First-principles data

* La3MnO (space group Pm-3m): DFT (r2SCAN) ΔE_f -1.19 eV/atom
* Ag2BaSiTe4 (space group I-42m): hybrid DFT (HSE06) ΔE_f -0.67 eV/atom
* Bi2TcO5 (space group C2/m): hybrid DFT (HSE06) ΔE_f -1.27 eV/atom
* Ca2MgAs2 (space group Cmc21): DFT (r2SCAN) ΔE_f -1.27 eV/atom
* Ni4Sb (space group I4/m): DFT (r2SCAN) ΔE_f -0.05 eV/atom
* Mn3VO6 (space group R3): r2SCAN+U ΔE_f -2.15 eV/atom
* ottemannite (Sn2S3): DFT (PBE) ΔE_f -0.41 eV/atom; vs observed: formation enthalpy -254 kJ/mol (at 298 K, by Knudsen effusion)
* Co2Mn3TiO8 (space group C2/m): DFT (r2SCAN) ΔE_f -2.06 eV/atom
* Li5AuO4 (space group C2/m): DFT (PBE) ΔE_f -1.54 eV/atom
* IrTe6Br3 (space group R-3c): DFT (PBE) ΔE_f -0.29 eV/atom
* Pr6Fe13Pd (space group I4/mcm): DFT (r2SCAN) ΔE_f -0.03 eV/atom
* BaCdAsF (space group P4/nmm): hybrid DFT (HSE06) ΔE_f -2.00 eV/atom